Computed values

When Na4BaBi2 in R-3m is calculated with PBEsol+D3(BJ), the volume is 30.2 Å³/atom. When HfTiWSn in P4mm is calculated with r2SCAN meta-GGA, the volume is 18.5 Å³/atom. We ran DFT-LDA on MoTe2 in P-6m2 (+2% biaxial strain in the (0001) plane) and found that its volume is 27.6 Å³/atom. When unstrained MoTe2 (P63/mmc) is measured, the volume is 24.96 Å³/atom (diffraction). When ordered Si0.5Sn0.125Ge0.375 in P1 is calculated with DFT (PBEsol), the volume is 22.5 Å³/atom.